Computed values

WO3 (Fd-3m)
functional: r2SCAN
ion-clamped dielectric constant: 5.34
frequency of the lowest-lying optic mode at the zone centre: -174 cm^-1
highest phonon frequency at Γ with the non-analytical term correction: 986 cm^-1
measured: WO3 (P21/c): electronic permittivity 5 (300 K)

BaKP (#189)
functional: r2SCAN
ion-clamped dielectric constant: 6.97

sodium persulfate (Na$_2$S$_2$O$_8$) (#2)
functional: r2SCAN
ion-clamped dielectric constant: 2.27
min. optical phonon freq.: 47 cm^-1
highest phonon frequency at Γ with the non-analytical term correction: 1353 cm^-1
polar coupling factor 1/ε(∞) − 1/ε(0): 0.240

stibnite (antimony trisulfide) (#62)
functional: r2SCAN
ion-clamped dielectric constant: 10.71
measured: electronic permittivity 9.5 (along c, 320 K, infrared reflectance)

NaRaF3 (R-3c)
functional: r2SCAN
ion-clamped dielectric constant: 2.38

Al$_3$Li$_3$SiCl$_{16}$ (#218)
functional: r2SCAN
ion-clamped dielectric constant: 2.36
frequency of the lowest-lying optic mode at the zone centre: 33 cm^-1
highest phonon frequency at Γ with the non-analytical term correction: 610 cm^-1
average frequency ω$_{avg}$ of the polar lattice vibrations: 153 cm^-1

CaF2 (Fm-3m)
functional: r2SCAN
ion-clamped dielectric constant: 2.19
min. optical phonon freq.: 262 cm^-1
phonon ω$_{max}$: 476 cm^-1
measured: electronic permittivity 2.05 (fluorite, 300 K, FT-IR reflectivity and transmittance with Lorentz fit)

CsVO$_5$Se (#4)
functional: r2SCAN
ion-clamped dielectric constant: 3.11
min. optical phonon freq.: 38 cm^-1
highest phonon frequency at Γ with the non-analytical term correction: 995 cm^-1
largest principal refractive index: 1.80
largest principal value of Z*(V): 4.92 e

LaRa$_2$I$_2$Br$_5$ (#11)
functional: r2SCAN
ion-clamped dielectric constant: 3.86

SnIn$_2$MgAs$_4$ (#121)
functional: r2SCAN
ion-clamped dielectric constant: 10.97

lithium aluminum molybdate (LiAlMo$_2$O$_8$) (#164)
functional: r2SCAN
ion-clamped dielectric constant: 3.37
frequency of the lowest-lying optic mode at the zone centre: -44 cm^-1
highest phonon frequency at Γ with the non-analytical term correction: 1019 cm^-1

zirconium oxide phosphate (Zr$_2$O(PO$_4$)$_2$) (#64)
functional: r2SCAN
ion-clamped dielectric constant: 3.30
min. optical phonon freq.: 53 cm^-1
highest phonon frequency at Γ with the non-analytical term correction: 1289 cm^-1
largest principal refractive index: 1.88
largest principal value of Z*(Zr): 6.54 e

ZnS2 (Pa-3)
functional: r2SCAN
ion-clamped dielectric constant: 7.54
frequency of the lowest-lying optic mode at the zone centre: 77 cm^-1
highest phonon frequency at Γ with the non-analytical term correction: 502 cm^-1
polar coupling factor 1/ε(∞) − 1/ε(0): 0.0716

calcium phosphide (Ca$_3$P$_2$) (#164)
functional: r2SCAN
ion-clamped dielectric constant: 6.45
frequency of the lowest-lying optic mode at the zone centre: 138 cm^-1
highest phonon frequency at Γ with the non-analytical term correction: 353 cm^-1
average frequency ω$_{avg}$ of the polar lattice vibrations: 178 cm^-1

ScAlSe3 (Cmc2_1)
functional: r2SCAN
ion-clamped dielectric constant: 6.41

CaBa$_2$Br$_3$Cl$_3$ (#189)
functional: r2SCAN
ion-clamped dielectric constant: 3.40